According to HSEsol, a free-standing 2D crystal of trigonal platinum sulfide PtS2 (space group P-3m1) (3-layer slab) has an ionization potential (IP) of 5.88 eV.

According to r²SCAN+D3(BJ), a free-standing 2D crystal of trigonal TiPBr (space group P3m1) (1 ML) (remark: doubtful) has an ionization potential (IP) of 5.75 eV.

At the r2SCAN level, a (11-20)-oriented trigonal Si2GeSn surface (space group P3m1) (H-terminated 8.2 Å slab) shows an ionization potential (IP) of 4.86 eV.

At the PBE level, a (100)-oriented tetragonal strontium hafnium tin oxide Sr2HfSnO6 surface (space group I4/m) (11.5 Å thick layer) shows an ionization potential (IP) of 6.00 eV.

According to HSE06@PBE, the (010) surface of AlTaO4 (space group Pbcn) (11.3 Å film) has an ionization potential (IP) of 8.33 eV.

According to rev-vdW-DF2, a free-standing 2D crystal of orthorhombic SnSe (space group Pnma) (4-layer slab) has an ionization potential (IP) of 4.54 eV. In experiments on SnSe (orthorhombic (GeS-type, Pnma)), the ionisation energy is 4.92 eV ((100) face, XPS secondary cut-off).

According to PBEsol+D3(BJ), a free-standing 2D crystal of trigonal Al2SeS (space group P3m1) (1 ML) has an ionization potential (IP) of 5.98 eV.

At the LDA level, a free-standing 2D crystal of tetradymite-type Sb2SeTe2 (2-layer slab) shows an ionization potential (IP) of 4.97 eV.